## strontium ruthenium indium oxide Sr2RuInO6 [Fm-3m], on the lattice of Sr2RuAlO6
DFT (PBEsol) results
remark: doubtful: the gap is so narrow that the bands may be crossed or inverted
theoretical energy band gap: 0.1 eV

## palladium nickel silicide PdNi3Si4 [Amm2]
SevenNet-0 (machine-learned potential) results
Hill-averaged shear modulus GH: 32.57 GPa
polycrystalline Young's modulus (Hill): 91.95 GPa
Poisson's ratio νH in the Hill approximation: 0.412
isotropic aggregate VP: 5.719 km s⁻¹
polycrystalline transverse sound velocity: 2.216 km s⁻¹
θD from the mean sound velocity: 323.6 K

## Ti2WAl3 [Cmmm]
DFT (PBEsol) results
ΔEf: -0.3 eV atom⁻¹

## Mo-Pt-Au compound MoPt2Au2 [P-3m1], +1% uniaxial strain along [1-100]
DFT (PBEsol) results
atomic volume: 16 Å3/atom

## Fe-Ga compound FeGa2 [Pmmm]
DFT (PBEsol) results
density of states within about 0.4 eV of the Fermi energy: 0.639 states/eV per atom
Hill-averaged shear modulus GH: 66.59 GPa
polycrystalline Young's modulus (Hill): 169.2 GPa
maximum phonon frequency at Γ (simulation cell): 334.7 1/cm
largest local magnetic moment (spin contribution): 0.896 μB
Poisson's ratio νH in the Hill approximation: 0.271

## Ca2TiGeO6 [Fm-3m]
PET-OMat-S (machine-learned potential) results
remark: without LO-TO splitting
ω_max(Γ): 848 1/cm

## PtTeSe [P3m1]
r2SCAN meta-GGA results
density of states within about 0.2 eV of the Fermi energy: 0.270 states/eV per atom
⟨vF⟩: 4.513 10⁵ m/s
Drude plasma energy ħω_p averaged over directions: 2.473 eV
intraband plasma frequency ωp (E ∥ ab): 2.424 eV
c-axis unscreened plasma energy: 2.569 eV
⟨ρλ⟩ (orientational average): 38.17 10⁻¹⁶ Ω m²

## Sc-Li compound Sc2Li [P2_1/m]
SevenNet-l3i5 (machine-learned potential) results
maximum phonon frequency at Γ (simulation cell): 339.4 1/cm

## zincblende Si0.5Ge0.5, +1.2% uniaxial strain along [001]
HSE06 hybrid DFT results
mass density: 3.888 g/cm^3
mean nearest-neighbour distance: 2.408 Å
smallest first-neighbour distance of germanium: 2.408 Å
largest Ge–ligand distance in the first coordination shell: 2.408 Å
strain averaged over the two transverse directions: -0.306 %

## strontium gallium sulfide SrGa2S4 [I422]
RS-DDH results
theoretical minimum vertical band gap: 4.511 eV

## α-AgGaO2 [R-3m], +3% uniaxial strain along [1-100]
BLYP+D3(BJ) results
theoretical energy band gap: 0.5 eV
experiment: unstrained AgGaO2 (3-layer polytype, R-3m): band gap 2.5 eV (powder, diffuse reflectance)

## Y2CBr2 [R-3m], +2.4% shear strain between [11-20] and [0001]
DFT-LDA results
strain energy: 0.443 meV atom⁻¹
shear component of the stress tensor: 0.264 GPa